First-principles data

Co5Ga4Al [P4/mmm], +0.75% uniaxial strain along [110] / DFT-PBEsol (remark: doubtful: the average over energy may be far from the value at the Fermi level itself, and can even change the other way) / electronic DOS in a window of about ±0.2 eV centered on the Fermi energy 0.620 states/eV per atom
SnSeO [#156] / rev-vdW-DF2 / mean atomic volume 18 Å³/atom
CoSr2AsO6 [#87] / DFT-r2SCAN (remark: not the ground state) / enthalpy of formation -2.2 eV atom⁻¹
TaMo3 [Immm] / DFT-PBEsol / mean atomic volume 16 Å³/atom
PtLaSbO6 [#149] / SevenNet-l3i5 (machine-learned potential) (remark: without LO-TO splitting) / top zone-centre optical mode 642 cm^-1
GaAl5Sb5As [#1] / r²SCAN+D4+SOC / mean atomic volume 28 Å³/atom
rhombohedral perovskite GaLaO3, at p = 1.5 GPa / DFT-PBEsol / mean atomic volume 12 Å³/atom [lab value: GaLaO3 (R-3c) at ambient pressure: volume 11.91 Å³/atom (diffraction)]
Ni3Co [#187], +1.5% (0001) biaxial strain / DFT-HSE06 / spin polarization near the Fermi level -54.24 % / maximum site-projected spin moment 2.155 Bohr magnetons [lab value: unstrained Ni3Co (Fm-3m): ordered moment 1.9 μB (for Co, neutron diffraction)]